First-principles data

Ta₅Pb in Cmmm was studied in GGA-PBEsol, where its calculated band gap equals 0.0 eV.

InAlP2 in P-4m2 (+3% biaxial strain in the (100) plane) was studied in HSE06, where its calculated band gap equals 1.8 eV. As measured, In0.5Al0.5P (zincblende random alloy, F-43m) has a smallest direct gap of 2.6 eV (film, low-temperature optical absorption).

TiPtAg in P4/nmm was studied in r²SCAN, where its energy of formation equals -0.6 eV/atom.

rock-salt PbTe in Fm3̄m (+1.2% strain applied along the [111] axis) was studied in SG4 (remark: doubtful), where its mean electronic relative permittivity equals 30.43 and its long-wavelength refractive index (mean over directions) equals 5.516. When PbTe (Fm-3m) is measured, the electronic permittivity is 34.2 (5.6e+16 carriers per cm³, 300 K, p-type). When unstrained PbTe (Fm-3m) is measured, the refractive index is 5.63 (long-wavelength electronic limit).